First-principles data

Crystal, Space group, Case, Method, Remark, Highest zone-center phonon frequency [cm⁻¹], expt.
rock-salt zinc monoxide, Fm-3m, "+1% uniaxial strain along [001], other dimensions held", DFT-LDA, without LO-TO splitting, 247, "ZnO (P63mc): highest zone-centre phonon = 552 cm⁻¹ (the silent B1 mode, at 10 K, by inelastic neutron scattering, on a single crystal)"
AlAs2In2Sb, P3m1, -, PET-MAD-S 1.6 (machine-learned potential), without LO-TO splitting, 358, -
Ge7Sn, P-4m2, -, GFN1-xTB (tight binding), without LO-TO splitting, 231, "Ge0.875Sn0.125 (alloy, diamond cubic, biaxially strained, Fd-3m): highest zone-centre phonon = 295 cm⁻¹ (film, 125 K, Raman spectroscopy)"
As3Ca4Cu4Sb, I4mm, -, PET-OMat-S (machine-learned potential), without LO-TO splitting, 217, -
MoV4Zr, F-43m, -, DFT (PBEsol), without LO-TO splitting, 348, -
Hf2SSeTe2, Imm2, -, DFT (PBEsol), without LO-TO splitting, 255, -
InGa2N2As, P3m1, -, PET-OMat-S (machine-learned potential), without LO-TO splitting, 598, -
SeTi2, P63/mmc, on the lattice of Ti2S, r2SCAN meta-GGA, without LO-TO splitting, 383, -
As4Ga3In4P3, R3m, +3% uniaxial strain along [0001], PET-OMat-S (machine-learned potential), without LO-TO splitting, 324, -
monoclinic zirconium(IV) molybdate, C2/c, -, DFT (PBEsol), without LO-TO splitting, 1004, -
B2CdO6Ti, R-3, -, DFT (PBEsol), without LO-TO splitting, 1200, -
HfSe6TaTi, P3m1, -, rVV10, without LO-TO splitting, 279, -